Computed values

Calculations on SbNbSe₄ (space group #187) with PBE+D3(BJ) yield an E_f of -0.38 eV per atom.
With r²SCAN, we obtain for RuMn₃Se₈ (space group #148) (remark: doubtful: it includes the strain energy of another functional's geometry) an E_f of -0.36 eV per atom.
Calculations on Sr₂BiTaO₆ (space group #25) with GGA-PBE yield an E_f of -2.44 eV per atom.
Calculations on BiRuO₃ (space group #160) with GGA-PBE (remark: doubtful: it includes the strain energy of another functional's geometry) yield an E_f of -0.82 eV per atom.
With GGA-PBE, we obtain for LaYTa2S8 (space group Cm) an E_f of -1.30 eV per atom.
Calculations on Pb₄SSeTe₂ (space group #10) with GGA-PBE yield an E_f of -0.47 eV per atom.
Calculations on ordered CdS₀.₂₅Se₀.₇₅ (space group #6) with GGA-PBE (remark: doubtful: it includes the strain energy of another functional's geometry) yield an E_f of -0.62 eV per atom.
With SevenNet-l3i5+D3(BJ) (machine-learned potential), we obtain for Al₂AsPO₈ (space group #16) an E_f of -1.99 eV per atom.
Calculations on CaOsS₃ (space group #221) with BLYP yield an E_f of -0.39 eV per atom.
Calculations on Sc₂AgSnN₄ (space group #187) with GGA-PBEsol yield an E_f of -0.63 eV per atom.
Experiment gives ZrTiO4 (Pbcn) a formation enthalpy of -2024.1 kJ/mol (298 K). Calculations on ordered Ti₀.₅Zr₀.₅O₂ (space group #115) with GGA-PBE yield an E_f of -3.12 eV per atom.
Calculations on SnZnSe₂ (space group #166) with PET-MAD-S 1.6 (machine-learned potential) yield an E_f of -0.46 eV per atom.
With GGA-PBEsol, we obtain for Fe₂Pt₃Ni₃ (space group #47) an E_f of -0.18 eV per atom.
With PET-MAD-S 1.6 (machine-learned potential), we obtain for ordered Ge₀.₈Si₀.₂ (space group #119) an E_f of 0.01 eV per atom.
In the lab, MgF2 (P42/mnm) shows a formation enthalpy of -1120 kJ/mol (298 K, thermochemical tables). Calculations on tetragonal MgF₂ with PW91 (remark: doubtful: it includes the strain energy of another functional's geometry) yield an E_f of -3.56 eV per atom.
With PET-OMAD-S (machine-learned potential), we obtain for HgIn (space group #166) an E_f of -0.04 eV per atom.
With PET-OMat-S (machine-learned potential), we obtain for W2IrCu (space group Pmm2) an E_f of 0.02 eV per atom.
Calculations on NiCu₂Li (space group #123) with r²SCAN yield an E_f of 0.03 eV per atom.
With SevenNet-l3i5 (machine-learned potential), we obtain for ordered Ca₀.₂₅Ba₀.₇₅O₂ (space group #148) an E_f of -1.78 eV per atom.
Calculations on a sheet of WSnTe4 with GGA-PBE (remark: doubtful: it includes the strain energy of another functional's geometry) yield an E_f of 0.09 eV per atom.
Calculations on ordered Mg₀.₅Cd₀.₅S (space group #160) with r2SCAN+rVV10 yield an E_f of -1.25 eV per atom.
With revTPSS, we obtain for MnCoB2 (space group P21/m) (remark: doubtful: it includes the strain energy of another functional's geometry) an E_f of -0.46 eV per atom.
Calculations on Ta₂S₅ (space group #12) with revPBE (remark: doubtful: it includes the strain energy of another functional's geometry) yield an E_f of -0.66 eV per atom.
Calculations on W3GeSn5 (space group Fmm2) with r²SCAN (remark: doubtful: it includes the strain energy of another functional's geometry) yield an E_f of 0.45 eV per atom.
With GGA-PBE, we obtain for YNbO₄ (space group #115) an E_f of -2.94 eV per atom.
With rev-vdW-DF2, we obtain for LiAuSb (space group P-43m) an E_f of -0.15 eV per atom.
With PBE+D2, we obtain for Sr2H2ClBr (space group P4mm) (remark: doubtful: it includes the strain energy of another functional's geometry) an E_f of -1.65 eV per atom.
Calculations on Mg₅ZnO₆ (space group #65) with PBE+D4 yield an E_f of -2.45 eV per atom.
With GGA-PBEsol, we obtain for AgNbN2 (space group R-3m) (remark: doubtful: it includes the strain energy of another functional's geometry) an E_f of -0.27 eV per atom.
With r2SCAN+rVV10, we obtain for SrAl₂HfO₆ (space group #155) an E_f of -3.35 eV per atom.
With DFT-LDA, we obtain for Sc₄C₂Ge (space group #160) an E_f of -0.24 eV per atom.
With GGA-PBE, we obtain for Hf₃RuN₄ (space group #166) an E_f of -1.20 eV per atom.